DFT results

According to TPSS, Mo2Ti2CN3 (R3m) (on the lattice of Zr2Ti2CN3) has a density of states within about 0.2 eV of the Fermi level of 0.506 states/eV per atom.
According to DFT-LDA, Li3PSeS3 (Ama2) (remark: doubtful: it includes the strain energy of another functional's geometry) has an energy relative to the Cm order of 2.825 meV/atom.
According to DFT (PBEsol), CoSe (P63/mmc) (+1% strain applied along the [0001] axis) has a volume of 14.0 Å³/atom. Experiment gives unstrained CoSe (P63/mmc) a volume of 15.12 Å³/atom (diffraction).
According to PBE0@PBE, Hf8O13 (R-3) (+1.6% biaxial strain in the (10-10) plane, other dimensions held) has a theoretical band gap of 2.03 eV.
According to HSE06@PBE, Ba3AsPO8 (R3m) has a theoretical smallest direct gap of 6.615 eV.
At the PET-OMat-S (machine-learned potential) level, cubic Rb3Bi (Fm-3m) (+1.5% strain applied along the [111] axis) shows an energy relative to the unstrained cell of 0.584 meV/atom and a uniaxial stress, positive in tension of 0.254 GPa.
According to DFT-LDA, CuSb2Au (Cmmm) (remark: doubtful) has a mean Fermi velocity of 11.78 10⁵ m/s.
At the PBE+D3 level, LiAgIn2Se4 (I-4) shows a theoretical band gap of 0.78 eV.